crystal  symmetry  system  functional  remark  result  expt.
alpha-WSi2  -  -3.6% (001) biaxial strain  LAK  -  volume 12.7 Å³ per atom  unstrained WSi2 (I4/mmm): volume = 13.48 Å³/atom (diffraction)
Nb2Ti2CN3  Cmmm  -1.5% uniaxial strain along [001]  DFT (PBEsol)  -  volume 10.0 Å³ per atom  -
BiSbSeTe2  -  sheet  DFT (PBE)  doubtful  electron affinity 4.49 eV  -
SnHfS2Se2  -  2D sheet  HSEsol  doubtful  ionization energy 6.37 eV  -
ordered InP0.5As0.5  P-4m2, #115  -  DFT-LDA  -  volume 26.2 Å³ per atom  -
AlGa2Sb3  I-4m2, #119  -  DFT (PBEsol)  -  transverse speed of sound in a polycrystal 2.470 km/s; elastic Debye temperature 265.4 K  -
NbW2MoS8  P3m1  +2% biaxial strain in the (0001) plane  PBE+D3(BJ)  -  volume 18.2 Å³ per atom  -
MnPtSb  F-43m  -  SevenNet-l3i5 (machine-learned potential)  without LO-TO splitting  highest zone-center phonon 168 cm⁻¹  -